## Mg3ZnGe2O8 in R-3m, rhombohedral, antimony-for-germanium substitution, 1 of 4 replaced
LDA results
calculated max. energy gap near EF: 1.298 eV
calculated energy of the lowest unoccupied state relative to the highest occupied state: 0.000 eV

## ThPdPb in F-43m, cubic
B3PW91 results
calculated max. energy gap near EF: 0.903 eV
calculated energy of the lowest unoccupied state relative to the highest occupied state: 0.903 eV

## GaAl5N5P in R3
DD-RSH-CAM results
calculated max. energy gap near EF: 3.593 eV
calculated energy of the lowest unoccupied state relative to the highest occupied state: 3.593 eV

## LuTaO4 in P21/c, Nb substituting for Ta, 1 in 8
r2SCAN results
calculated max. energy gap near EF: 3.931 eV
calculated energy of the lowest unoccupied state relative to the highest occupied state: 3.931 eV

## Rb2CaZn2Se4 in C2/m, monoclinic
DSH results
calculated max. energy gap near EF: 3.671 eV
calculated energy of the lowest unoccupied state relative to the highest occupied state: 3.671 eV

## Ga4AlAs4Sb in R3m, rhombohedral
PBEsol0 results
calculated max. energy gap near EF: 1.079 eV
calculated energy of the lowest unoccupied state relative to the highest occupied state: 1.079 eV

## thortveitite-type scandium pyrosilicate
HSE06 results
calculated max. energy gap near EF: 6.386 eV
calculated energy of the lowest unoccupied state relative to the highest occupied state: 6.386 eV

## In4P3As in I212121, orthorhombic, neutral vacancy on the indium sublattice (next to 1 As and 3 P), 32-atom supercell
HSE06 results
calculated max. energy gap near EF: 0.877 eV
calculated energy of the lowest unoccupied state relative to the highest occupied state: 0.000 eV

## CsAlTe3 in P21/c, monoclinic, neutral interstitial argon, 40-atom supercell
M08-SO results
calculated max. energy gap near EF: 4.092 eV
calculated energy of the lowest unoccupied state relative to the highest occupied state: 4.092 eV

## Cd12Zn4S4AsSe11 in P3m1, trigonal
PBEsol0 results
remark: doubtful: the cells may be in different spin or electronic states, so their differences needn't come from the stated change
calculated max. energy gap near EF: 1.043 eV

## bixbyite scandium sesquioxide, tin-for-scandium substitution (site 2 of 2), 1 of 16 replaced
r2SCAN+rVV10 results
calculated max. energy gap near EF: 3.426 eV
calculated energy of the lowest unoccupied state relative to the highest occupied state: 0.424 eV
experimental value: undoped Sc2O3 (cubic, Ia-3): band gap = 6.0 eV

## Cs2CuAuI6 in I4/mmm
HSE06 results
calculated max. energy gap near EF: 1.666 eV
calculated energy of the lowest unoccupied state relative to the highest occupied state: 1.284 eV

## ScNiAlO4 in Imma, neutral Sc-on-Ni antisite, 28-atom cell
PBEsol results
remark: not the ground state
calculated max. energy gap near EF: 0.781 eV
calculated energy of the lowest unoccupied state relative to the highest occupied state: 0.000 eV

## K2NaAg3C6N6 in P-31m
DD-RSH-CAM results
calculated max. energy gap near EF: 6.409 eV
calculated energy of the lowest unoccupied state relative to the highest occupied state: 6.409 eV

## LiCu3TiTe4 in P-43m, cubic, cadmium-for-lithium substitution, 1 of 4 replaced
HISS results
remark: doubtful
calculated max. energy gap near EF: 0.765 eV
experimental value: undoped LiCu3TiTe4 (P-43m): band gap = 1.34 eV (powder, diffuse reflectance)

## ilmenite cadmium metastannate in R-3, rhombohedral, phosphorus-for-cadmium substitution, 1 of 8 replaced
HSE06 results
remark: doubtful
calculated max. energy gap near EF: 1.434 eV
experimental value: undoped CdSnO3 (ilmenite, R-3): band gap = 3.07 eV

## AgCrO3F in C2/m, monoclinic
HSE06+D3(BJ) results
calculated max. energy gap near EF: 2.685 eV
calculated energy of the lowest unoccupied state relative to the highest occupied state: 2.685 eV

## LiH2SeI in Pmma, orthorhombic, chlorine-for-selenium substitution, 1 of 8 replaced
HSE06 results
remark: doubtful: a missing or small moment may come from starting with too little spin, or none
calculated max. energy gap near EF: 1.330 eV
calculated energy of the lowest unoccupied state relative to the highest occupied state: 0.000 eV

## InAlP2 in P-4m2, tetragonal, neutral phosphorus on the indium site, 32-atom supercell
HSE06@PBE results
calculated max. energy gap near EF: 0.840 eV
calculated energy of the lowest unoccupied state relative to the highest occupied state: 0.634 eV
experimental value: Al0.5In0.5P (alloy, F-43m): smallest direct gap = 2.69 eV (film, 5 K)

## MnB2GeO6 in R-3, rhombohedral, silicon-for-boron substitution, 1 of 8 replaced
GW (G0W0@r2SCAN) results
remark: doubtful
calculated max. energy gap near EF: 2.097 eV

## HfZr3S8, Te substituting for S (next to 3 Zr) in a sheet, 1 in 24
N12-SX results
calculated max. energy gap near EF: 1.778 eV
calculated energy of the lowest unoccupied state relative to the highest occupied state: 1.778 eV

## AgSeF5 in Cc, monoclinic
DSH results
calculated max. energy gap near EF: 7.952 eV
calculated energy of the lowest unoccupied state relative to the highest occupied state: 7.952 eV

## Ba2VPO7 in Cm, monoclinic, neutral vacancy on the oxygen sublattice (site 1 of 5), 33-atom supercell
HSE06 results
calculated max. energy gap near EF: 2.707 eV
calculated energy of the lowest unoccupied state relative to the highest occupied state: 2.707 eV
net spin magnetisation per cell: 2 Bohr magnetons
max. atomic spin moment ms: 1.267 Bohr magnetons

## InAl3P3As in Pmm2
GW (G0W0@r2SCAN) results
calculated max. energy gap near EF: 2.120 eV
calculated energy of the lowest unoccupied state relative to the highest occupied state: 2.120 eV